Formula	Space group	Case	Theory	Heat of formation [eV/atom]	observed
tetragonal Mg$_7$Hg$_8$SnSi$_{16}$As$_{32}$	I$\bar{4}$, no. 82	-	HSEsol	-0.20	-
triclinic HgCd$_7$Zn$_8$Te$_{12}$Se$_4$	P1, no. 1	-	HSEsol	-0.59	-
rhombohedral SrEu$_7$Er$_8$Te$_{16}$	R$\bar{3}$m, no. 166	-	r2SCAN+rVV10	-1.73	-
orthorhombic ScNbP	Pnma, no. 62	-	DFT (r2SCAN)	-1.16	-
tetragonal Hf$_4$ZrN$_4$	I4/m, no. 87	-	DFT (r2SCAN)	-1.72	-
RuMo7(P2O7)8	P-1	-	r2SCAN+U	-2.30	-
Cu3TaSe2S2	Cmm2	-	HSEsol	-0.70	-
cubic Mg$_3$HgTe$_4$	P$\bar{4}$3m, no. 215	-	r2SCAN+rVV10	-0.80	-
trigonal Pt$_8$Ag	P$\bar{3}$1m, no. 162	-	DFT (r2SCAN)	0.02	-
orthorhombic Sr$_3$MgGeN$_4$	Pnna, no. 52	-	DFT (r2SCAN)	-0.85	-
hexagonal TaCu$_2$	P6/mmm, no. 191	-	DFT (r2SCAN)	0.03	-
trigonal Ti$_6$O	P$\bar{3}$1m, no. 162	-	DFT (r2SCAN)	-0.88	-
monoclinic LuSnF$_7$	P2$_1$/c, no. 14	-	DFT (r2SCAN)	-3.48	-
α-ThSi2-type lanthanum disilicide	I4$_1$/amd, no. 141	-	DFT (r2SCAN)	-0.70	formation enthalpy = -44.4 kcal/mol (298 K)
tetragonal CrPd$_6$Te$_2$	I$\bar{4}$m2, no. 119	-	DFT (r2SCAN)	-0.22	-
cubic silicon tetrafluoride (SiF$_4$)	I$\bar{4}$3m, no. 217	-	rev-vdW-DF2	-3.19	-
triclinic Ag$_7$NiSb$_8$S$_8$	P1, no. 1	-	r2SCAN+rVV10	-0.10	-
hexagonal NaLaSb	P6$_3$/mmc, no. 194	-	DFT (r2SCAN)	-0.87	-
orthorhombic V$_{12}$FeGe$_3$	Pmmm, no. 47	-	DFT (r2SCAN)	-0.30	-
tetragonal AgZn$_2$InPo$_4$	I$\bar{4}$2m, no. 121	-	r2SCAN+rVV10	-0.20	-
Bi6TeO12	R-3	-	DFT (r2SCAN)	-1.28	-
Ca3SnSi2O9	P21/c	-	hybrid DFT (HSE06)	-2.87	-
DyPd₅Ge	P4/mmm	-	DFT (r2SCAN)	-0.79	-
orthorhombic TaBe	Cmcm, no. 63	-	DFT (r2SCAN)	-0.21	-
P2-type sodium cobalt oxide	-	-	DFT (r2SCAN)	-1.57	-
tetragonal Sm$_{16}$MoZn$_7$Sb$_{32}$	I$\bar{4}$2m, no. 121	-	r2SCAN+rVV10	-0.83	-
orthorhombic Ce$_2$Ni$_3$Si$_5$	Ibam, no. 72	-	DFT (r2SCAN)	-0.78	-
TlAgS	Pnma	-	DFT (r2SCAN)	-0.29	formation enthalpy = -72.91 kJ/mol (298 K, EMF)
rhombohedral magnesium hexafluorosilicate (MgSiF$_6$)	R$\bar{3}$, no. 148	-	r2SCAN+rVV10	-3.65	-
tetragonal Mn$_2$Pd$_3$	I4/mmm, no. 139	-	DFT (r2SCAN)	-0.48	-
cubic Bi$_{25}$AlO$_{40}$	P23, no. 195	spin-paired calculation	DFT (r2SCAN)	-1.33	-
Cu2MgSiS4	Pmn21	-	r2SCAN+rVV10	-0.85	-